orthorhombic Al4CuPt3Ca2 (C222, orthorhombic), Cd substitutional on Al (site 1 of 3), 1-in-12 replacement; HSE; energy of substitution: 1.2 eV
hexagonal ordered Cu3In0.5Ga0.5 (P-6m2, hexagonal), neutral In-on-Cu antisite (site 2 of 2), 24-atom supercell, elemental reference states; r²SCAN-L (remark: doubtful: it includes the strain energy of another functional's geometry); defect formation enthalpy ΔHf: 1.1 eV
cubic VAg3Te4 (P-43m, cubic), Bi substitutional on Te, Bi doping level: 6.25%; GGA-PBEsol; computed widest band gap in the vicinity of the Fermi level: 0.304 eV; computed HOMO-LUMO gap: 0.000 eV
triclinic Sn2Pd2Te7Se (P1, triclinic); MS-B86bl (remark: doubtful: it includes the strain energy of another functional's geometry); ΔH_mix relative to PdSnSe4 (P21/c) and PdSnTe4 (P21/c): 1.929 meV/atom
Ba5Zn4Ga (P4/mmm), (101) surface, 11.7 Å film; vdW-DF3-opt2; computed band gap: 0.0 eV
Ga4Al2N3As3 (R3); MS1 (remark: doubtful: it includes the strain energy of another functional's geometry); formation energy from the elements: -0.3 eV/atom
(11-20)-oriented trigonal GaIrBaO6 surface (P312, trigonal), 10.4 Å slab; TM; ionisation energy: 5.6 eV
LiBa3Ru2O9 (P-3m1), neutral Ba vacancy (site 1 of 2), 30-atom cell; HSE; DOS near EF (about ±0.4 eV): 0.406 states/eV per atom
tetragonal AuAgCs2Br6 (I4/mmm, tetragonal); GGA-PBEsol; me*: 0.23 m₀
(101)-oriented tetragonal SnRu5Ti4 surface (P4/mmm, tetragonal), 9.0 Å slab; vdW-DF-cx; DOS near EF (about ±0.2 eV): 0.479 states/eV per atom
cubic SnNiPdTi (F-43m, cubic); HSE; DOS near EF (about ±0.4 eV): 0.407 states/eV per atom
monoclinic Ga5InP4As2 (Cm, monoclinic), neutral vacancy on the Ga sublattice (site 3 of 5), 36-atom supercell, elemental reference states; GAM (remark: doubtful: it includes the strain energy of another functional's geometry); defect formation enthalpy ΔHf: 3.4 eV
Mg6LaSc (P4/mmm), neutral Sc-on-Mg antisite (next to 2 La, 10 Mg and 2 Sc), 32-atom cell; r²SCAN; average outward movement of the atoms coordinating the defect site: -0.017 Å; largest atomic shift in the host crystal: 0.050 Å
trigonal Ta3Sr2NaO9 (P-3m1, trigonal), neutral Na-on-Sr antisite, 30-atom supercell, elemental reference states; GGA-PBEsol; defect formation enthalpy ΔHf: 1.3 eV
triclinic SnAg2BaTeS2Se (P1, triclinic); GGA-PBEsol; cell volume per atom: 27 Å3/atom
orthorhombic W4VSi10 (Fmmm, orthorhombic), neutral vacancy on the Si sublattice (next to 5 Si, 1 V and 4 W), 45-atom supercell, elemental reference states; GGA-PBEsol; defect formation enthalpy ΔHf: 3.0 eV
rhombohedral Pt2RbS3 (R-3m, rhombohedral); LDA; computed band gap: 1.2 eV
rhombohedral Ni4SrO8 (R-3m, rhombohedral), B substitutional on O (site 1 of 2), 1-in-16 replacement; r²SCAN; DOS near EF (about ±0.4 eV): 0.286 states/eV per atom; spin polarisation near the Fermi level: 88.23 %; net spin magnetic moment per cell: 9 μB; largest on-site spin moment: 1.395 μB
monoclinic AlSc5Y2N8 (C2/m, monoclinic), C substitutional on N (next to 4 Sc and 2 Y), 1-in-16 replacement; SCAN+rVV10 (remark: doubtful: it includes the strain energy of another functional's geometry); energy of substitution: 4.2 eV
CdSnS2 (P63mc), (11-20) surface, 10.2 Å film; HSE; ionisation energy: 5.7 eV
Ca3Ir4Si4 (I-42m), Co substituting for Ir, 1 in 12; r²SCAN; DOS near EF (about ±0.4 eV): 0.386 states/eV per atom
trigonal WNbSi2C4 (P3m1, trigonal); AM05; DOS near EF (about ±0.4 eV): 0.368 states/eV per atom
(010)-oriented orthorhombic CuGe2As3 surface (Imm2, orthorhombic), 17.7 Å slab; GGA-PBEsol; DOS near EF (about ±0.2 eV): 0.174 states/eV per atom
orthorhombic BaGeAsP (I2_12_12_1, orthorhombic); r²SCAN (remark: doubtful); me*: 0.34 m₀
2H delafossite silver aluminate, Ni substitutional on Ag, 1-in-8 replacement; HSE; computed widest band gap in the vicinity of the Fermi level: 1.489 eV; computed HOMO-LUMO gap: 1.489 eV; net spin magnetic moment per cell: 1 μB; largest on-site spin moment: 0.771 μB; vs experiment: undoped AgAlO2 (Pna21): band gap 2.83 eV
SnAg5Sc6, thin (001)-oriented layer, thickness ≈ 7 Å, indexed as {110} in the underlying cubic cell, Mg substituted for the outermost Ag; HSE; WF: 4.2 eV
tetragonal GaHg2CuS4 (I-4, tetragonal); LDA (remark: doubtful: it includes the strain energy of another functional's geometry); formation energy from the elements: -0.5 eV/atom
hexagonal gadolinium diboride (GdB2) (P6/mmm, hexagonal), (11-20) surface, 8.2 Å slab; PBEsol+U; WF: 2.9 eV
NpTe (Fm-3m), (110) surface, 6.5 Å film; GGA-PBEsol (remark: doubtful); magnetic moment per atom: 2.3 μ_B/atom
AgCu4Sn (F-43m), Al substituting for Sn, 1 in 4; MS-B86bl (remark: doubtful: it includes the strain energy of another functional's geometry); energy of substitution: -0.3 eV
TaSnS2Se2 (P-3m1), Sb substituting for S, 1 in 8; rev-vdW-DF2; DOS near EF (about ±0.4 eV): 0.380 states/eV per atom
(110)-oriented orthorhombic CsPSSe2 surface (Immm, orthorhombic), 11.4 Å slab; r²SCAN; computed band gap: 1.8 eV